Calculated properties

compound; space group; case; expt.; method; average volume per atom [Å3/atom]
CsScS2; P63/mmc; -3% [1-100] uniaxial strain; -; LDA; 23.7
CdZn3Se4; P-4m2; -0.75% biaxial strain in the (110) plane; -; MS-PBEl; 24.6
BaSrPdZn; R3m; -; -; r2SCAN+SOC; 35.6
K2AgPO4; I-42m; -; -; GGA-PBEsol; 16.4
palladium diselenide (PdSe2); P21/c; 2 GPa; PdSe2 (Pbca) at ambient pressure: volume = 21.20 Å³/atom (diffraction); PET-OMat-S (machine-learned potential); 20.6
V2GaC; R3m; -; -; r²SCAN; 11.8
BaSrTe2; P4/mmm; at 3 GPa; -; r²SCAN; 38.0
PdNi2Ga; P4/mmm; -; -; mBEEF; 12.2
aluminum monoxycarbide (Al2CO); P-4m2; -; -; GGA-PBEsol; 11.1
argon (Ar); Pm-3n; 6 GPa; -; vdW-DF2; 25.5
In2BP3; I-4m2; -; -; SOGGA; 19.8
MgZnTiSnO6; R3; -; -; GGA-PBEsol; 10.8